## hafnium zirconium tin selenide (Hf2ZrSnSe8) in P3m1, no. 156, shear strain of +3.6% between the [11-20] and [0001] directions
optB88-vdW results
calculated band gap: 0.37 eV

## Pd-Au-Ni-Sn compound PdAuNiSn2 in P3m1, no. 156
optB88-vdW results
energy of formation: -0.15 eV per atom

## hexagonal close-packed Ru, [1-100] axis strained by +2%, remaining dimensions unchanged
r2SCAN results
density of states within about 0.2 eV of the Fermi level: 0.795 states/eV per atom
mean Fermi velocity: 6.597 10⁵ m/s
energy relative to the unstrained cell: 9.756 meV/atom
uniaxial stress, positive in tension: 11.28 GPa

## CaGaAsO in P6_3mc, no. 186, in the unit cell of CaAlAsO
LDA results
mean electronic relative permittivity: 8.642
long-wavelength refractive index (mean over directions): 2.940
birefringence (extraordinary less ordinary index): -0.835

## Sc6AlSn in P4/mmm
PBEsol results
volume: 21.4 Å³ per atom

## chalcopyrite AgGaS2, under uniaxial strain of +0.75% in the [001] direction
PBEsol results
calculated smallest direct gap: 0.918 eV
observed: unstrained AgGaS2 (I-42d): band gap 2.65 eV

## calcium magnesium phosphide (CaMg5P4) in P-3m1, no. 164
PBEsol results
elastic Debye temperature: 473.9 K

## cesium copper selenide (CsCuSe) in P2_1/m, no. 11
DD-PBE0 results
calculated band gap: 3.50 eV

## Li3Ag2HgAt6 in P31m, no. 157
PET-MAD-S 1.6 (machine-learned potential) results
shear modulus (Hill average): 1.61 GPa
Young's modulus (Hill average): 4.69 GPa
elastic constant C11: 20.07 GPa
elastic constant C12: 18.41 GPa
elastic constant C13: 15.85 GPa
elastic constant C33: 22.41 GPa

## vanadium nickel silicide (V2NiSi2) in P4/mbm, no. 127, in the unit cell of Ti2NiSi2
r2SCAN-L results
density of states within about 0.2 eV of the Fermi level: 0.951 states/eV per atom

## iridium tin telluride (IrSnTe4) in C2/m, no. 12, under uniaxial strain of +1.5% in the [001] direction
PBEsol results
lowest optical phonon at the zone centre (negative if imaginary): 56.62 cm⁻¹

## Sn3S5Te in P3m1, no. 156
rVV10 results
remark: without LO-TO splitting
top optical phonon: 314 cm⁻¹

## Mg-Y-Pt-Al compound MgYPt2Al2 in P-3m1, no. 164
MACE-MPA-0 (machine-learned potential) results
remark: without LO-TO splitting
top optical phonon: 321 cm⁻¹

## BaSe2S in P-42_1m, no. 113, under uniaxial strain of -3% in the [100] direction
mBEEF results
volume: 29.4 Å³ per atom

## B2 PdAl in Pm-3m, no. 221, (001) in-plane biaxial strain of +2.4%
EAM (force field) results
volume: 15.6 Å³ per atom

## CsHO in Cmc2_1, no. 36
HSE06 results
calculated smallest direct gap: 5.430 eV

## NiCuAl2 in P4/mmm
BEEF-vdW results
lowest optical phonon at the zone centre (negative if imaginary): 87.46 cm⁻¹

## lanthanum iron germanide (LaFeGe) in I4_1md, no. 109
r2SCAN results
remark: not the ground state
lowest optical phonon at the zone centre (negative if imaginary): -227.7 cm⁻¹

## ZnZr3O in Pm-3m
PBEsol results
density of states within about 0.4 eV of the Fermi level: 0.906 states/eV per atom
highest zone-centre vibration of the computed cell: 540.1 cm⁻¹

## Zr3SSe5 in P3m1
rVV10 results
energy of formation: -1.38 eV per atom

## ordered GaP0.75As0.25 in Amm2, no. 38
mBJ results
calculated smallest direct gap: 2.221 eV

## InAg3 in Pmmm
r2SCAN results
resistivity at 300 K: 6.0 μΩ cm

## MgZn5S3Se3 in P3m1, no. 156
r2SCAN+D3(BJ)-ATM results
remark: doubtful: it includes the strain energy of another functional's geometry
energy of formation: -1.03 eV per atom

## ZnAlSbTe in R3m, +2% uniaxial strain along [1-100], other dimensions held
AK13 results
calculated smallest direct gap: 2.020 eV